Simulation summary

formula & space group & theory & remark & formation energy [eV/atom] & observed \\
\hline
Tb2Mn12B7 & Pm & DFT (PBE) & - & -0.24 & - \\
trigonal HfCrN2 & P3m1 & DFT (PBEsol) & - & -0.96 & - \\
orthorhombic Co3PdB2 & Fmm2 & WC & doubtful: it includes the strain energy of another functional's geometry & -0.13 & - \\
monoclinic Pt2S2SeTe & C2/m & r²SCAN+D3(BJ) & - & -0.43 & - \\
monoclinic SnGe3Se4 & Pm & LAK & doubtful: it includes the strain energy of another functional's geometry & -0.16 & - \\
cubic LiSi & Fd-3m & RPBE & - & 0.08 & LiSi (I41/a): formation enthalpy = -37 kJ/mol (at 298 K, from hydrogen sorption equilibria) \\
tetragonal SrZrO3 & I4/mcm & vdW-DF-C09 & - & -3.64 & SrZrO3 (Pnma): formation enthalpy = -1778.2 kJ/mol, or -3.686 eV/atom (298 K) \\
AlB2-type YB2 & P6/mmm & WC & - & -0.63 & - \\
trigonal Al2S2Se & P-3m1 & PBE+D3(BJ) & - & -0.83 & - \\
monoclinic HfO2 & C2/m & AM05 & doubtful: it includes the strain energy of another functional's geometry & -3.46 & HfO2 (monoclinic, P21/c): formation enthalpy = -1144.7 kJ/mol (298 K) \\
orthorhombic Na2GeO2 & P2_12_12_1 & DFT (r2SCAN) & doubtful: it includes the strain energy of another functional's geometry & -1.61 & - \\
ZrMoSi4 & F222 & MACE-MPA-0 (machine-learned potential) & - & -0.42 & - \\